Simulation summary

r2SCAN predicts that NbAu8Al2 (C2/m) has a volume of 17.1 Å³/atom.

r2SCAN gives L12 Mn3Sb a volume of 16.3 Å³/atom.

r2SCAN gives Nb6FeAl2 (P-62m) a volume of 16.9 Å³/atom.

r2SCAN predicts that RbTl2In3F12 (R-3m) has a volume of 18.6 Å³/atom.

r2SCAN+rVV10 predicts that BaBSe3 (C2/m) has a volume of 28.7 Å³/atom.

r2SCAN+rVV10 predicts that Rb2ReBr5Cl (I4mm) has a volume of 30.7 Å³/atom.

r2SCAN+rVV10 gives C10H8Br2CdCl2N2 (P2_1/c) a volume of 13.2 Å³/atom.

r2SCAN predicts that Ca2Al3Si (R-3m) has a volume of 20.2 Å³/atom.

r2SCAN gives Pd8Bi2Sb (Immm) a volume of 17.8 Å³/atom.

r2SCAN predicts that Sr2Au4AlGe3 (P-4m2) has a volume of 21.3 Å³/atom.

r2SCAN gives CaNbNi10 (Pmmm) a volume of 12.7 Å³/atom.

r2SCAN gives Ba3Pd8Bi (R3m) a volume of 21.3 Å³/atom.

r2SCAN gives SrPtP2 (Cmcm) a volume of 20.8 Å³/atom.

r2SCAN gives SrPd3CuB (P6/mmm) a volume of 16.1 Å³/atom.

r2SCAN gives Mg2Pd4Sn3 (C2/m) a volume of 18.4 Å³/atom.

r2SCAN+rVV10 gives Tl3SbS4 (P-1) a volume of 27.5 Å³/atom. Experimentally, Tl3SbS4 (P1) has a volume of 27.74 Å³/atom (diffraction).

r2SCAN gives LaMn12 (I-4m2) a volume of 16.7 Å³/atom.

r2SCAN gives Hf6TiIn (P4/mmm) a volume of 21.4 Å³/atom.

r2SCAN+U gives ordered Zr0.5Ti0.5F3 (R-3m) a volume of 17.6 Å³/atom. When Zr0.5Ti0.5F3 (Fm-3m) is measured, the volume is 17.29 Å³/atom (diffraction).

r2SCAN+rVV10 gives Fr2MgTe2 (Ibam) a volume of 45.9 Å³/atom.

r2SCAN gives LiCm2HO3 (Immm) a volume of 11.3 Å³/atom.

r2SCAN predicts that Zr3RhAl3Ge2 (P-62m) has a volume of 17.3 Å³/atom.

r2SCAN+rVV10 predicts that CsSrBiBr6 (P312) has a volume of 42.4 Å³/atom.

r2SCAN+rVV10 gives Cs2CaIBr3 (Immm) a volume of 43.7 Å³/atom.

r2SCAN gives Na3BeAlSi2O8 (P2_12_12) a volume of 11.9 Å³/atom.

r2SCAN predicts that La2Fe6Co6P7 (P-6) has a volume of 12.7 Å³/atom.

r2SCAN gives Sc2ZrNbN4 (P2/m) a volume of 11.3 Å³/atom.

r2SCAN gives La3Zn2 (P4/mmm) a volume of 28.6 Å³/atom.

r2SCAN gives Hf2CuAuGa2 (P3m1) a volume of 17.2 Å³/atom.

r2SCAN gives VRh2 (Pnma) a volume of 13.6 Å³/atom.

r2SCAN predicts that Ba2Sr3In4 (P-3m1) has a volume of 38.2 Å³/atom.

r2SCAN gives Nb3NiAl2N (Fd-3m) a volume of 13.8 Å³/atom.